Computed values

[DFT-LDA] WMoO4 in P-6m2, +1% uniaxial strain along [1-100], other dimensions held (remark: without LO-TO splitting): highest zone-center phonon = 738 cm-1
[r2SCAN meta-GGA] niobium oxide arsenate in P4/nmm (remark: doubtful): electron effective mass = 0.46 m_e
[SevenNet-l3i5 (machine-learned potential)] C5GeSi4 in R3m: formation energy = -0.12 eV/atom
[r2SCAN meta-GGA] NaHTeO4 in P21/c, on the lattice of NaHSeO4: electron effective mass = 0.54 m_e
[DFT (PBE)] manganese zinc telluride MnZnTe2 in Cm, +1.5% biaxial strain in the (010) plane, other dimensions held: largest spin moment on one atom = 4.066 μB, energy relative to the unstrained cell = 3.387 meV/atom, mean in-plane stress, positive in tension = 1.350 GPa
[DFT (PBEsol)] zinc-blende gallium antimonide in F-43m, +1% uniaxial strain along [111]: computed band gap = 0.00 eV [measured: unstrained GaSb (zincblende, F-43m): band gap 0.81 eV (4 K)]
[GLLB-SC] lead silicide PbSi9 in I-4, +1.8% shear strain between [110] and [001]: hole mass (harmonic mean over directions) = 0.226 m_e
[r2SCAN meta-GGA] Ge5Si3 in Cm, +3% biaxial strain in the (001) plane, other dimensions held (remark: doubtful): energy relative to the unstrained cell = 22.35 meV/atom